dolomite CaMg(CO3)2 in R-3 (temperature: 300) was studied in DFT-r2SCAN, where its lattice thermal conductivity along c at 300 K by the Boltzmann equation in r2SCAN equals 6.26 W/(m K). Experimentally, it has a thermal conductivity of 4.3 W/(m K) (dolomite, single crystal, along c, 298 K).

kesterite-type copper zinc germanium sulfide (temperature: 300) was studied in DFT-r2SCAN, where its lattice thermal conductivity along c at 300 K by the Boltzmann equation in r2SCAN equals 8.25 W/(m K).

Within DFT-r2SCAN, ordered Cd0.2Zn0.8S in I-4 (temperature: 300) is found to have a lattice thermal conductivity along c at 300 K by the Boltzmann equation in r2SCAN of 12.83 W/(m K).

Within DFT-r2SCAN, ordered Cd0.8Zn0.2S in I-4 (temperature: 300) is found to have a lattice thermal conductivity along c at 300 K by the Boltzmann equation in r2SCAN of 7.70 W/(m K).

Within DFT-r2SCAN, calcium yttrium telluride (CaY2Te4) in Pnma (temperature: 300) is found to have a lattice thermal conductivity along c at 300 K by the Boltzmann equation in r2SCAN of 1.20 W/(m K).

Zn3TeS2 in Imm2 (temperature: 300) was studied in DFT-r2SCAN, where its lattice thermal conductivity along c at 300 K by the Boltzmann equation in r2SCAN equals 14.91 W/(m K) and its rise in the lattice thermal conductivity in r2SCAN at 300 K with one isotope of each element equals 7.4 %.

Within r²SCAN+rVV10, Ge2S3 in C2/m (temperature: 300) is found to have a lattice thermal conductivity along c at 300 K by the Boltzmann equation in r2SCAN of 0.75 W/(m K).

Within DFT-r2SCAN, zirconium tin oxide (ZrSnO4) in P2/c (temperature: 300) is found to have a lattice thermal conductivity along c at 300 K by the Boltzmann equation in r2SCAN of 13.66 W/(m K).

Within r²SCAN+rVV10, copper magnesium gallium telluride (CuMgGaTe3) in C222_1 (temperature: 300) is found to have a lattice thermal conductivity along c at 300 K by the Boltzmann equation in r2SCAN of 8.28 W/(m K).

Within DFT-r2SCAN, YNiSb in F-43m (temperature: 300) is found to have a lattice thermal conductivity along c at 300 K by the Boltzmann equation in r2SCAN of 9.10 W/(m K). When it is measured, the thermal conductivity is 2.3 W/(m K) (300 K, lattice part).

Sc2SeS2 in Fddd (temperature: 300) was studied in DFT-r2SCAN, where its lattice thermal conductivity along c at 300 K by the Boltzmann equation in r2SCAN equals 4.74 W/(m K).

Within DFT-r2SCAN, magnesium mercury telluride (MgHg2Te3) in Imm2 (temperature: 300) is found to have a lattice thermal conductivity along c at 300 K by the Boltzmann equation in r2SCAN of 0.80 W/(m K).

Cu2BeSnS4 in I-4 (temperature: 300) was studied in DFT-r2SCAN, where its lattice thermal conductivity along c at 300 K by the Boltzmann equation in r2SCAN equals 6.69 W/(m K) and its rise in the lattice thermal conductivity in r2SCAN at 300 K with one isotope of each element equals 1.11 %.

potassium calcium lanthanum fluoride (KCa2LaF8) in P4/mmm (temperature: 300) was studied in DFT-r2SCAN, where its lattice thermal conductivity along c at 300 K by the Boltzmann equation in r2SCAN equals 3.05 W/(m K).

Within r²SCAN+rVV10, ordered In0.875Al0.125P in F-43m (temperature: 300, grain: 1) is found to have a lattice thermal conductivity along c at 300 K by the Boltzmann equation in r2SCAN of 35.75 W/(m K).

Within r²SCAN+rVV10, InAgTeSe in Cc (temperature: 300) is found to have a lattice thermal conductivity along c at 300 K by the Boltzmann equation in r2SCAN of 0.90 W/(m K).

Within DFT-r2SCAN, antifluorite distrontium silicide (temperature: 300) is found to have a lattice thermal conductivity along c at 300 K by the Boltzmann equation in r2SCAN of 6.89 W/(m K).

Within DFT-r2SCAN, hexagonal lanthanum oxysulfide (temperature: 300) is found to have a lattice thermal conductivity along c at 300 K by the Boltzmann equation in r2SCAN of 8.61 W/(m K). As measured, it has a thermal conductivity of 0.05 W/(cm K), or 5 W/(m K) (hexagonal, single crystal).

Within r²SCAN+rVV10, InAsSe in Pnma (temperature: 300) is found to have a lattice thermal conductivity along c at 300 K by the Boltzmann equation in r2SCAN of 1.72 W/(m K).

Within DFT-r2SCAN, ordered CdSe0.5S0.5 in I-42d (temperature: 300) is found to have a lattice thermal conductivity along c at 300 K by the Boltzmann equation in r2SCAN of 7.75 W/(m K).

Within DFT-r2SCAN, BaMg2S3 in C2/m (temperature: 300, grain: 20) is found to have a lattice thermal conductivity along c at 300 K by the Boltzmann equation in r2SCAN of 1.69 W/(m K).

CuCd2GaTe4 in I-4 (temperature: 300) was studied in DFT-r2SCAN, where its lattice thermal conductivity along c at 300 K by the Boltzmann equation in r2SCAN equals 4.36 W/(m K).

Within r²SCAN+rVV10, Ga3CuAs2Te2 in C2 (temperature: 300) is found to have a lattice thermal conductivity along c at 300 K by the Boltzmann equation in r2SCAN of 12.72 W/(m K).

Within DFT-r2SCAN, Hf3SnO8 in P2 (temperature: 300, grain: 1) is found to have a lattice thermal conductivity along c at 300 K by the Boltzmann equation in r2SCAN of 12.74 W/(m K).